Computed values

Formula; Space group; Case; measured; Method; Remark; Result
MoWSTe3; Imm2, #44; -3% biaxial strain in the (010) plane; -; PBEsol; -; calculated energy gap 0.40 eV
beta-manganese(IV) oxide; -; -0.5% biaxial strain in the (001) plane; -; HSE06; -; magnetic moment 0.00 μ_B/atom
PtVTe4; P2/m, #10; -1% biaxial strain in the (001) plane; -; PBE; -; "mean density of states in a window of roughly ±0.2 eV centred on EF 0.533 states/eV per atom; spin polarization near the Fermi level 40.56 %; maximum atom-resolved spin moment 2.062 Bohr magnetons"
NbO2; C2/m; +1.2% biaxial strain in the (100) plane; unstrained NbO2 (I41/a): band gap 0.88 eV; AM05; -; calculated energy gap 0.00 eV
NiScP; F-43m, #216; -; -; r2SCAN; -; direction-averaged hole mass mh (harmonic mean) 0.294 m_0
Co2ZrSi2; I4/mmm; -2% biaxial strain in the (001) plane; -; r2SCAN; -; mean density of states in a window of roughly ±0.2 eV centred on EF 0.403 states/eV per atom
Mg2ScTaO6; P4/mmm; -; -; rev-vdW-DF2; -; calculated energy gap 1.11 eV
Al3Ru2; I4/mmm, #139; -; -; r2SCAN; -; volume per atom 13.5 Å^3/atom
RuZrSr2O6; I4/m, #87; +2.4% uniaxial strain along [001]; -; PBE; -; magnetic moment 0.20 μ_B/atom
germanium monoselenide; -; 2D slab, +3% biaxial strain in its plane; -; LDA; -; electron affinity χ 3.82 eV
La8Te; P-62m, #189; +3% shear strain between [11-20] and [1-100]; -; PET-MAD-S 1.6 (machine-learned potential); -; "ΔE vs. the undeformed cell -0.732 meV/atom; shearing stress 0.383 GPa"
NbTiCa2O6; P4/mmm, #123; -; -; SevenNet-l3i5 (machine-learned potential); -; volume per atom 12.6 Å^3/atom
Y2InN3; C2/c; -; -; PBE; -; "theoretical density 6.504 g/cc; average nearest-neighbor distance 2.406 angstrom; unit cell dimension a 5.906 angstrom; b lattice parameter 10.29 angstrom; cell length c 5.956 angstrom; β (conventional cell) 109.3 degrees"
Tl2PbGeTe2; -; 2D slab, +2.4% uniaxial strain along a shortest lattice vector; -; PBEsol; doubtful; electron work function 5.21 eV
copper indium ditelluride; C2/m, #12; -1% biaxial strain in the (100) plane; -; PBE; -; "mean density of states in a window of roughly ±0.2 eV centred on EF 0.644 states/eV per atom; average Fermi velocity 5.765 10⁵ m/s; ΔE vs. the undeformed cell 1.263 meV/atom; mean biaxial stress (tension positive) -0.640 GPa"
SnHgMn2; Pmmm, #47; +4.5% biaxial strain in the (100) plane, other dimensions held; -; LDA; -; calculated energy gap 0.00 eV
ReSSe; -; 2D slab; -; PBE; doubtful; "thickness excluding van der Waals radii 3.213 angstrom; unit cell dimension a 3.255 angstrom; average of the 6 shortest interatomic distances from the Re site 2.475 angstrom"
ZrSe2; -; sheet; -; PBEsol; -; in-plane ⟨Y2D⟩ 64.25 N/m
ZrSi2N4; Pm, #6; -; -; r2SCAN; doubtful: the k-points may have missed a band edge, or a crossing of bands; electron band mass 1.05 m_0
SiGeO4; F-43m, #216; -; -; PBE; doubtful; volume per atom 19.6 Å^3/atom
Ga2Hg2SSe3; -; 2D slab; -; PBE; -; mean density of states in a window of roughly ±0.2 eV centred on EF 0.537 states/eV per atom
FeRuTe2Se2; P2/m, #10; +1.5% biaxial strain in the (100) plane, other dimensions held; -; r2SCAN; "doubtful; without LO-TO splitting"; maximum zone-center phonon frequency (no LO-TO splitting) 280 cm⁻¹
Li6CSe; P-6m2, #187; -; -; PBE; doubtful: it includes the strain energy of another functional's geometry; heat of formation -0.25 eV per atom
GaInCu2O4; P-3m1, #164; -; -; PBE; -; volume per atom 12.8 Å^3/atom
CoGe; Pm-3m; -; CoGe (P213): Debye temperature 403 K (calorimetric, T^3 term of the low-temperature heat capacity); CHGNet 0.3.0 (machine-learned potential); -; "longitudinal wave velocity of the polycrystalline aggregate 5.500 km s⁻¹; shear sound speed (polycrystalline) 1.671 km s⁻¹; ΘD (elastic) 246.2 K"
Co2Mo; Fd-3m, #227; +2.4% biaxial strain in the (001) plane; -; r2SCAN+rVV10; -; "mean density of states in a window of roughly ±0.2 eV centred on EF 0.972 states/eV per atom; spin polarization near the Fermi level -23.05 %; maximum atom-resolved spin moment 1.813 Bohr magnetons"
hexagonal CsMgCl3; P63/mmc; -0.5% biaxial strain in the (0001) plane; -; PBE; -; "lowest zone-center optical phonon frequency (negative if imaginary) 30.72 cm⁻¹; average high-frequency dielectric constant 2.641"
Mo2WTaS8; Imm2, #44; +2.4% biaxial strain in the (010) plane; -; PBE+D3(BJ); -; "mean density of states in a window of roughly ±0.4 eV centred on EF 0.212 states/eV per atom; ΔE vs. the undeformed cell 17.02 meV/atom; mean biaxial stress (tension positive) 6.158 GPa"
In4PAs3; R3m; -; -; PET-OMAD-S (machine-learned potential); -; "isotropic shear modulus μ (Hill approximation) 26.68 GPa; Young's modulus E in the Hill approximation 68.95 GPa; elastic modulus C11 97.25 GPa; elastic modulus C12 37.14 GPa; elastic modulus C13 31.09 GPa; elastic modulus C33 104.2 GPa"
lithium hexafluorotitanate; P4_2/mnm, #136; -; -; PBEsol; without LO-TO splitting; maximum zone-center phonon frequency (no LO-TO splitting) 695 cm⁻¹
rock-salt lanthanum monoantimonide; -; -1% biaxial strain in the (001) plane; -; vdW-DF2; -; lowest zone-center optical phonon frequency (negative if imaginary) 101.7 cm⁻¹
SnGeO4; Cmmm, #65; -1.5% biaxial strain in the (010) plane; -; WC; -; electron band mass 0.19 m_0